Simulation summary

At the rev-vdW-DF2 level, TiMo3SSe7 (Cm, No. 8) (under an applied pressure of 4 GPa) shows a density of electronic states g(E) within roughly 0.4 eV on either side of the Fermi level of 0.350 states/eV per atom.
According to PBEsol, Fe6In2SnPb3 (Imm2, No. 44) (under an applied pressure of 6 GPa) (remark: not the ground state; doubtful: the average over energy may be far from the value at the Fermi level itself, and can even change the other way) has a density of electronic states g(E) within roughly 0.4 eV on either side of the Fermi level of 0.704 states/eV per atom.
According to LDA, Ti4CoNi3Si4 (Pm, No. 6) (uniaxial [010] strain of -1.5%) has a density of electronic states g(E) within roughly 0.4 eV on either side of the Fermi level of 0.654 states/eV per atom.
At the PBEsol level, InGaSe2 (R-3m) shows a density of electronic states g(E) within roughly 0.4 eV on either side of the Fermi level of 0.364 states/eV per atom and a ΔE relative to the P4/mmm configuration of -12.51 meV/atom.
According to TM, BaMg6Cu2Au2 (Amm2, No. 38) has a density of electronic states g(E) within roughly 0.4 eV on either side of the Fermi level of 0.537 states/eV per atom.
At the rev-vdW-DF2 level, MnGeSe4 (P2/m, No. 10) (ferromagnetic (100) planes stacked antiferromagnetically) shows a density of electronic states g(E) within roughly 0.4 eV on either side of the Fermi level of 0.443 states/eV per atom, a largest single-site spin moment (m_max) of 2.665 μ_B and an energy referenced to the solution from a ferromagnetic initial guess of -6.70 meV per Mn atom.
According to HSE06, BaNb5O8 (P4/m, No. 83) (under biaxial strain of +1.5% in the (001) plane, other dimensions fixed) has a density of electronic states g(E) within roughly 0.4 eV on either side of the Fermi level of 0.132 states/eV per atom, a strain energy per atom of 7.554 meV/atom and an average of the two in-plane principal stresses (tension taken as positive) of 5.955 GPa.
At the r2SCAN level, SrMg6Zn4 (P-6m2, No. 187) shows a density of electronic states g(E) within roughly 0.4 eV on either side of the Fermi level of 0.359 states/eV per atom, a Hill-averaged shear modulus GH of 28.14 GPa, a Young's modulus E in the Hill approximation of 69.93 GPa, a c11 of 75.12 GPa, a c12 of 36.76 GPa and a c13 of 21.92 GPa.
At the r2SCAN level, TiWCo9Cu (R3m, No. 160) (remark: doubtful) shows a density of electronic states g(E) within roughly 0.4 eV on either side of the Fermi level of 0.802 states/eV per atom, a spin polarisation in the vicinity of the Fermi level of -64.05 % and a largest single-site spin moment (m_max) of 1.640 μ_B.
According to PBEsol, Cu9In4 (P-43m) (at 10 GPa) has a density of electronic states g(E) within roughly 0.4 eV on either side of the Fermi level of 0.178 states/eV per atom.
According to BEEF-vdW, MoW3Te8 (P-1, No. 2) has a density of electronic states g(E) within roughly 0.4 eV on either side of the Fermi level of 0.286 states/eV per atom.
At the r2SCAN level, Cr3FeCo4 (P2/m, No. 10) shows a density of electronic states g(E) within roughly 0.4 eV on either side of the Fermi level of 0.973 states/eV per atom and a ΔE relative to the Fmm2 configuration of 5.374 meV/atom.
According to WC, CuCo2Al3 (I4/mmm, No. 139) (+6.75% shear deformation between [100] and [001]) has a density of electronic states g(E) within roughly 0.4 eV on either side of the Fermi level of 0.507 states/eV per atom.
At the PBEsol level, IrPtNi4Al6 (I4mm) shows a density of electronic states g(E) within roughly 0.4 eV on either side of the Fermi level of 0.431 states/eV per atom, a Hill-averaged shear modulus GH of 63.53 GPa, a Young's modulus E in the Hill approximation of 171.3 GPa, a c11 of 317.1 GPa, a c12 of 78.14 GPa and a c13 of 166.1 GPa.
At the r2SCAN level, AgInSe2 (Imma, No. 74) shows a density of electronic states g(E) within roughly 0.4 eV on either side of the Fermi level of 0.248 states/eV per atom and a ΔE relative to the R-3m configuration of 28.07 meV/atom.
At the vdW-DF-cx level, BaMg6Ag4 (P-6m2, No. 187) (+6.75% shear deformation between [11-20] and [0001]) shows a density of electronic states g(E) within roughly 0.4 eV on either side of the Fermi level of 0.522 states/eV per atom, a strain energy per atom of 5.730 meV/atom and a σ_shear of 1.354 GPa.
According to HSE06, MnCoNi14 (Amm2) (-1.2% uniaxial strain along [010]) has a density of electronic states g(E) within roughly 0.4 eV on either side of the Fermi level of 0.311 states/eV per atom, a spin polarisation in the vicinity of the Fermi level of -26.23 % and a largest single-site spin moment (m_max) of 3.821 μ_B.
According to LDA, Na3Tl3Ga2N6 (P-6) has a density of electronic states g(E) within roughly 0.4 eV on either side of the Fermi level of 0.567 states/eV per atom.
According to PBEsol, TiAlB4 (P6/mmm, No. 191) (-3% biaxial strain parallel to (11-20)) has a density of electronic states g(E) within roughly 0.4 eV on either side of the Fermi level of 0.192 states/eV per atom, a strain energy per atom of 29.12 meV/atom and an average of the two in-plane principal stresses (tension taken as positive) of -19.28 GPa.
At the r2SCAN level, VMnPt4Al2 (P4mm) shows a density of electronic states g(E) within roughly 0.4 eV on either side of the Fermi level of 0.386 states/eV per atom and a largest single-site spin moment (m_max) of 3.913 μ_B.
According to rev-vdW-DF2, Mo2Re2SSe7 (Cm) (-1.6% uniaxial strain along [001]) has a density of electronic states g(E) within roughly 0.4 eV on either side of the Fermi level of 0.200 states/eV per atom, a strain energy per atom of 2.398 meV/atom and a uniaxial tensile stress (negative in compression) of -2.276 GPa.
At the HSE06 level, TaNbW2Se6Te2 (P3m1, No. 156) shows a density of electronic states g(E) within roughly 0.4 eV on either side of the Fermi level of 0.416 states/eV per atom.
At the PBEsol level, Mn3Co4Ge (P4/mmm, No. 123) (remark: doubtful: it relaxed to a cell whose proportions differ from the given one's by over 8%) shows a density of electronic states g(E) within roughly 0.4 eV on either side of the Fermi level of 0.664 states/eV per atom, a spin polarisation in the vicinity of the Fermi level of 72.68 %, a largest single-site spin moment (m_max) of 2.893 μ_B and a ΔE relative to the I4/mmm configuration of 33.90 meV/atom.
According to r2SCAN, Ga2Al4N5As (Cm, No. 8) has a density of electronic states g(E) within roughly 0.4 eV on either side of the Fermi level of 0.030 states/eV per atom.
At the HSE06 level, Ti3TaNb2GeSi2 (Ima2, No. 46) shows a density of electronic states g(E) within roughly 0.4 eV on either side of the Fermi level of 0.557 states/eV per atom.
At the r2SCAN level, NbMoSi2C4 (P3m1) (P3m1 order with 30% unlike pairs) (remark: doubtful: the average over energy may be far from the value at the Fermi level itself, and can even change the other way) shows a density of electronic states g(E) within roughly 0.4 eV on either side of the Fermi level of 0.418 states/eV per atom.
According to PBEsol, NbPd6Cu (Amm2, No. 38) has a density of electronic states g(E) within roughly 0.4 eV on either side of the Fermi level of 0.757 states/eV per atom.
At the rMS-RPBEl level, G-phase MnAl12 (under biaxial strain of +1.5% in the (001) plane, other dimensions fixed) shows a density of electronic states g(E) within roughly 0.4 eV on either side of the Fermi level of 0.295 states/eV per atom, a strain energy per atom of 4.930 meV/atom and an average of the two in-plane principal stresses (tension taken as positive) of 3.281 GPa.
According to PBEsol, Mn3PtNi2 (Pmma, No. 51) has a density of electronic states g(E) within roughly 0.4 eV on either side of the Fermi level of 0.736 states/eV per atom, a spin polarisation in the vicinity of the Fermi level of -22.14 % and a largest single-site spin moment (m_max) of 3.532 μ_B.
According to r2SCAN, Sc8AsPS4 (Amm2) has a density of electronic states g(E) within roughly 0.4 eV on either side of the Fermi level of 0.551 states/eV per atom.
According to GAM, Pb3Nb2TiO9 (P-3m1) has a density of electronic states g(E) within roughly 0.4 eV on either side of the Fermi level of 0.339 states/eV per atom.
As measured, Fe2AlB2 (Cmmm) has an ordered moment of 1.3 μB (for Fe, 8 K, neutron powder diffraction). According to MS-B86bl, Fe2AlB2 MAB phase (++− spin pattern) has a density of electronic states g(E) within roughly 0.4 eV on either side of the Fermi level of 0.383 states/eV per atom, a spin polarisation in the vicinity of the Fermi level of 13.87 % and a largest single-site spin moment (m_max) of 1.278 μ_B.